Benchmark for CeCo2P2 (I4/mmm)

Lattice constant a. Calculations give 3.835 Å with PBEsol. In the lab it is 3.893 Å (300 K, neutron powder diffraction).

Lattice constant c. Calculations give 9.414 Å with PBEsol. In the lab it is 9.599 Å (295 K, powder X-ray diffraction) and 9.533 Å (2 K, neutron powder diffraction).